With GGA-PBEsol, we obtain for Ir3Mg [Cmmm] a mean atomic volume of 14 Å^3/atom.
With HSEsol, we obtain for AuGaS$_2$ [I$\bar{4}$2d] a mean atomic volume of 21 Å^3/atom.
When LuCo3B2 (P6/mmm) is measured, the volume is 10.77 Å³/atom (diffraction). With DFT-LDA, we obtain for LuCo$_3$B$_2$ [P6/mmm] a mean atomic volume of 10 Å^3/atom.
With r²SCAN, we obtain for PbGeO$_4$ [Pnc2] a mean atomic volume of 11 Å^3/atom.
Calculations on ordered Mg$_{0.75}$Zn$_{0.25}$O [Pmm2] (at 16 GPa) with r²SCAN yield a mean atomic volume of 10 Å^3/atom.
With PET-OMat-S (machine-learned potential), we obtain for KRbCrH$_5$ [Pmmm] (remark: not the ground state) a mean atomic volume of 17 Å^3/atom.
With r²SCAN, we obtain for ZnCdAlGa$_3$O$_8$ [P$\bar{1}$] a mean atomic volume of 11 Å^3/atom.
Calculations on YSc5AlN7 [R3m] with GGA-PBEsol yield a mean atomic volume of 11 Å^3/atom.
With r²SCAN, we obtain for Cs$_2$TaOF$_5$ [I4mm] a mean atomic volume of 22 Å^3/atom.
With DFT-LDA, we obtain for iron palladium [I4$_1$/amd] (+1% biaxial strain in the (001) plane) a mean atomic volume of 13 Å^3/atom.
With PET-OMAD-S (machine-learned potential), we obtain for MgAg$_2$GeSe$_4$ [I$\bar{4}$2m] a mean atomic volume of 25 Å^3/atom.
Calculations on Mn$_4$Co$_4$BiSb$_3$ [P$\bar{4}$3m] with r²SCAN (remark: doubtful) yield a mean atomic volume of 17 Å^3/atom.
Calculations on Cd$_3$Zn$_4$Se$_7$ [R3m] (+1% biaxial strain in the (0001) plane) with r²SCAN yield a mean atomic volume of 26 Å^3/atom.
With HSE03, we obtain for AgNiZn$_2$ [P4/mmm] a mean atomic volume of 14 Å^3/atom.
Calculations on VIr$_2$Rh [P4/mmm] with BEEF-vdW yield a mean atomic volume of 14 Å^3/atom.
Calculations on Co$_3$Al [Fm$\bar{3}$m] with SevenNet-l3i5 (machine-learned potential) yield a mean atomic volume of 11 Å^3/atom.
With MACE-MPA-0 (machine-learned potential), we obtain for SnGeTe [P4/nmm] a mean atomic volume of 29 Å^3/atom.
With GGA-PBEsol, we obtain for BaCaCdSb$_2$ [Cmc2$_1$] a mean atomic volume of 32 Å^3/atom.
Experimentally, unstrained Sb2Te3 (R-3m) has a volume of 31.24 Å³/atom (diffraction). Calculations on rhombohedral antimony telluride (-1.6% uniaxial strain along [1-100]) with MACE-MPA-0+D3(BJ) (machine-learned potential) yield a mean atomic volume of 31 Å^3/atom.
Calculations on Mg$_2$CdZnS$_4$ [Amm2] with PET-OMAD-S+D3(BJ) (machine-learned potential) yield a mean atomic volume of 22 Å^3/atom.
With PET-OMAD-S (machine-learned potential), we obtain for Lu$_{10}$CuAu [I4/mmm] (+1.2% uniaxial strain along [001]) a mean atomic volume of 25 Å^3/atom.
As measured, HO (P41212) at ambient pressure has a volume of 8.24 Å³/atom (diffraction). With HSE06+D3, we obtain for solid hydrogen peroxide (HO) [P4$_1$2$_1$2] (at 2 GPa) a mean atomic volume of 7 Å^3/atom.
Calculations on titanium monosilicide [P6$_3$/mmc] with vdW-DF-C09 yield a mean atomic volume of 15 Å^3/atom.
Calculations on Au2CdSnS3Se [Cm] with vdW-DF3-opt1 yield a mean atomic volume of 24 Å^3/atom.
When Sb2S3 (Pnma) is measured, the volume is 24.16 Å³/atom (diffraction). With BEEF-vdW, we obtain for antimony trisulfide [P2$_1$/c] a mean atomic volume of 30 Å^3/atom.
With r²SCAN, we obtain for CsGeSb [P3m1] a mean atomic volume of 36 Å^3/atom.
Calculations on PbGe$_7$ [Pmm2] with optB88-vdW yield a mean atomic volume of 27 Å^3/atom.
With r²SCAN, we obtain for AgBiSnS$_4$ [Imma] a mean atomic volume of 25 Å^3/atom.
As measured, PtSi (Pnma) has a volume of 14.79 Å³/atom (diffraction). Calculations on platinum silicide [Pm$\bar{3}$m] with LAK yield a mean atomic volume of 15 Å^3/atom.
With PET-OMAD-S (machine-learned potential), we obtain for GaAl$_2$BP$_4$ [Amm2] a mean atomic volume of 18 Å^3/atom.
With r²SCAN, we obtain for MgPb$_2$SnSeS$_3$ [Pm] a mean atomic volume of 25 Å^3/atom.
With r²SCAN, we obtain for Au$_2$CdSnS$_3$Te [Cm] a mean atomic volume of 27 Å^3/atom.